DFT (LDA) gives HfTiO4 in Cmmm a formation energy of -3.7 eV/atom. Experimentally, HfTiO4 (orthorhombic alpha-PbO2 type, disordered, Pbcn) has a formation enthalpy of -2034 kJ/mol (powder, 298 K, oxide-melt solution calorimetry with tabulated oxide enthalpies). DFT-PBE gives Fe₆ZrSi₆ in P6/mmm (remark: doubtful) a lattice constant a of 4.898 Å, a lattice constant c of 7.799 Å, a density of 6.096 g/cm³ and a mean distance to the nearest neighbour of 2.426 Å. DFT-PBE predicts that CuScS₂ in P3m1 (at 3 GPa) has a lowest optical phonon at the zone centre (negative if imaginary) of 105.6 cm⁻¹, a mean electronic relative permittivity of 10.62 and a long-wavelength refractive index (mean over directions) of 3.259. PBE+D3 predicts that In₃P₂As in C222₁ (remark: doubtful: it includes the strain energy of another functional's geometry) has an energy relative to the I-4m2 order of -1.539 meV/atom. GW (G₀W₀@PBE) gives NaScHf2O6 in I-42m (at 16 GPa) a calculated smallest direct gap of 5.386 eV. r2SCAN+D3(BJ) gives Sc₂ZnO₄ spinel (+2% biaxial strain in the (001) plane, other dimensions held) a calculated smallest direct gap of 3.580 eV. DFT-PBE predicts that PbSb₂O₆ in P-31m has a lowest optical phonon at the zone centre (negative if imaginary) of 68.66 cm⁻¹, a mean electronic relative permittivity of 4.442, a long-wavelength refractive index (mean over directions) of 2.107 and a birefringence (extraordinary less ordinary index) of -0.051. In the lab, it shows a refractive index of 1.92 (at 589 nm, along c, immersion in Cargille liquids). DFT-PBEsol gives CaK₂C₂O₆ in R-3m (-2% biaxial strain in the (10-10) plane) a volume of 13 Å³/atom. Experiment gives unstrained CaK2C2O6 (R-3m) a volume of 13.83 Å³/atom (diffraction).